Simulation summary

NaBaCeSbO6 (No. 216), -1% [111] uniaxial strain by SevenNet-l3i5+D3(BJ) (machine-learned potential) → volume 15.0 Å³/atom
YCu (Pm-3m), at 2 GPa by DFT (PBEsol) → volume 19.6 Å³/atom
alpha-ZrNCl (Pmmn) by rVV10 → volume 19.8 Å³/atom; vs experiment: ZrNCl (R-3m): volume 17.29 Å³/atom (diffraction)
anatase-type SnO$_{2}$ by DFT (PBE) → volume 14.8 Å³/atom; vs experiment: SnO2 (P42/mnm): volume 11.92 Å³/atom (diffraction)
NbSiC$_{2}$ (#156), +2.4% strain applied along the [0001] axis by r2SCAN meta-GGA → volume 12.4 Å³/atom
AlB$_{3}$P$_{4}$ (#187) by PBE+D3(BJ) → volume 17.6 Å³/atom
Cd$_{2}$SSe (#123), under biaxial strain of -1% in the (001) plane by PET-MAD-S 1.6 (machine-learned potential) → volume 21.3 Å³/atom
8H-SiC, starting from P63mc structure 1 by DFT (PBEsol) → volume 10.4 Å³/atom; vs experiment: volume 10.34 Å³/atom (8-layer polytype, diffraction)
MnPdCo2 (P4mm) by DFT (PBE) → volume 12.7 Å³/atom
yttrium nickel carbide YNiC$_{2}$ (#38), under biaxial strain of -1% in the (001) plane by DFT-LDA → volume 11.3 Å³/atom
SnSrHf2O6 (P4/mmm) by SevenNet-0 (machine-learned potential) → volume 14.2 Å³/atom
Ga$_{4}$Se$_{3}$S (#156) by PET-OMat-S+D3(BJ) (machine-learned potential) → volume 23.7 Å³/atom